Calculated properties

r2SCAN+rVV10 run on AlBe2AgTe4 (I-4, No. 82) finished: formation energy per atom = -0.40 eV atom⁻¹
r2SCAN+U run on KVS2O8 (R-3, No. 148) finished: bulk elastic modulus = 27 GPa
DFT-r2SCAN run on SnZn2GeN4 (Pmn21, No. 31) finished: crystal density = 6.36 g cm⁻³, formation energy ΔEcp relative to the most competing phases = 11 meV/atom, cohesive energy of the solid = 3.86 eV atom⁻¹
DFT-PBE run on Mn2Ti (Fd-3m, No. 227) finished: crystal density = 6.87 g cm⁻³, formation energy ΔEcp relative to the most competing phases = 14 meV/atom, cohesive energy of the solid = 4.61 eV atom⁻¹, electronic density of states at the Fermi level N(EF) = 1.04 per eV per atom
DFT-r2SCAN run on VCrH4 (I41/amd), species: H2 finished: H2 release energy = 0.15 eV per molecule, first-step weight loss due to H2 release = 1.88 %
r2SCAN+rVV10 run on bismuth phosphate (BiPO4) (I41/amd, No. 141) finished: theoretical band gap Eg = 5.09 eV [measured: BiPO4 (P21/c): band gap 4.49 eV (powder, diffuse reflectance)]
r2SCAN fit to orders, Monte Carlo run on MnSrGe (P4/nmm, No. 129), transition: Néel finished: T_N (fit to magnetic configurations) = 203 K
HSEsol run on AlMg2AgS4 (Pnma, No. 62) finished: magnetic moment = 0.00 μB per atom
DFT-r2SCAN run on MoNaO2 (R-3m, No. 166) finished: crystal density = 5.96 g cm⁻³, formation energy ΔEcp relative to the most competing phases = 138 meV/atom, cohesive energy of the solid = 4.92 eV atom⁻¹, electronic density of states at the Fermi level N(EF) = 0.11 per eV per atom
DFT-PBEsol run on Hg2CuTi-type AlMnTi2 finished: formation energy per atom = -0.20 eV atom⁻¹
PET-OMat, harmonic (on a structure that the potential relaxed and DFT didn't) run on MnC3S (C2/m), element: C finished: lowest zone-center optical phonon frequency (MLIP, imaginary shown as negative) = 2 1/cm, MLIP highest zone-center phonon frequency without the non-analytical correction = 1585 1/cm, lowest phonon frequency at cell-doubling wavevectors from a machine-learning potential (negative if imaginary) = 1 1/cm, MLIP minimum phonon frequency ω_min (negative if imaginary, otherwise 0) = 0 1/cm, upper limit of the phonon spectrum predicted by an ML potential = 1629 1/cm, MLIP-predicted mean phonon wavenumber = 623 1/cm
PBEsol+U+V (U and V by linear response) run on FeNiKF6 (Pmmm, No. 47), element: Fe finished: energy gap at the PBEsol+U+V level = 4.13 eV
DFT-PBE run on Ga3Rh7 (C2/m, No. 12) finished: crystal density = 10.89 g cm⁻³, formation energy ΔEcp relative to the most competing phases = 33 meV/atom, cohesive energy of the solid = 5.17 eV atom⁻¹, electronic density of states at the Fermi level N(EF) = 0.75 per eV per atom
DFT-HSE06 run on Dion–Jacobson layered perovskite Ta3Ba2CsO10 finished: theoretical band gap Eg = 3.41 eV
DFT-r2SCAN run on MnPb2TeO6 (Fm-3m, No. 225) finished: μ_0M (r2SCAN) = 0.00 T
DFT-r2SCAN run on lutetium oxyselenide (Lu2O2Se) (P-3m1, No. 164) finished: volumetric elastic modulus = 128 GPa, shear modulus μ = 73 GPa, elastic modulus (E) = 185 GPa
r2SCAN+rVV10 run on PdTlPb (P4/mbm), no spin finished: formation energy per atom = -0.20 eV atom⁻¹
r2SCAN+rVV10 run on MoTeSe (P-3m1, No. 164) finished: magnetic moment = 0.00 μB per atom
DFT-PBE run on Ni3Th3Sb4 (I-43d, No. 220) finished: crystal density = 10.08 g cm⁻³, formation energy ΔEcp relative to the most competing phases = -179 meV/atom, cohesive energy of the solid = 5.31 eV atom⁻¹
DFT-r2SCAN run on Co2NbSi2 (I4/mmm, No. 139) finished: bulk elastic modulus = 223 GPa
DFT-r2SCAN run on Al2CaSb2O7 (R32, No. 155) finished: volume = 15.2 Å³ per atom
r2SCAN+rVV10 run on CaCs2Br4 (I4/mmm, No. 139) finished: formation energy per atom = -2.19 eV atom⁻¹
DFT-r2SCAN run on B2 RuHf finished: bulk elastic modulus = 209 GPa
DFT-r2SCAN run on Ir4FeMn5 (I41md, No. 109) finished: magnetic moment = 0.00 μB per atom
DFT-HSE06 run on alpha-cadmium sulfate finished: magnetic moment = 0.00 μB per atom
r2SCAN+rVV10 run on BeCa2P2 (Pnma, No. 62) finished: volume = 20.5 Å³ per atom
r2SCAN+U run on Ba3VO5 (P4/mmm) finished: volume = 16.6 Å³ per atom
DFT-r2SCAN run on Pd2LaSi (Pnma, No. 62) finished: magnetic moment = 0.00 μB per atom
DFT-r2SCAN run on RuSrSbO6 (P312, No. 149) finished: crystal density = 5.27 g cm⁻³, cohesive energy of the solid = 4.93 eV atom⁻¹
r2SCAN+rVV10 run on MoScI2Br4 (Pmma, No. 51) finished: volume = 32.8 Å³ per atom
DFT-r2SCAN run on Sc2AlGe2 (P4/mbm) finished: shear modulus μ = 65 GPa, elastic modulus (E) = 159 GPa
HSEsol run on Pt2Be2ZnS5 (Imm2, No. 44) finished: magnetic moment = 0.00 μB per atom